Calculated properties

We ran PBEsol on Cd₆S₅Se (space group P3m1) (+1.6% biaxial strain in the (10-10) plane) and found that its electron band mass is 0.10 mₑ. We ran PBE on perovskite CoO₃Sr (spins alternating (001) planes) and found that its net magnetization is 0.00 μ_B/atom. When CoO3Sr (cubic perovskite, Pm-3m) is measured, the saturation moment per atom is 0.5 μB. When a 2D sheet of InSbSeTe₂ is calculated with r²SCAN (remark: doubtful), the valence band maximum below the vacuum level is 5.67 eV. We ran LDA on CrCsP₂Se₇ (space group C2) (+1% uniaxial strain along [100]) and found that its largest local spin magnetic moment μ_spin is 2.650 μB. When FeMnO₈W₂ (space group C2/m) is calculated with PBE+U, the volume is 15.0 Å^3/atom. When CdGaO₈Sc₃Zn (space group R3m) is calculated with r2SCAN+D3(BJ), the computed direct band gap is 3.332 eV. We ran PBE on FeMnPd₆ (space group Fm3̄m) and found that its net magnetization is 1.09 μ_B/atom. We ran r²SCAN on NiAs-type CuSn and found that its volume is 18.6 Å^3/atom. Experimentally, CuSn (P63/mmc) has a volume of 19.33 Å³/atom (diffraction).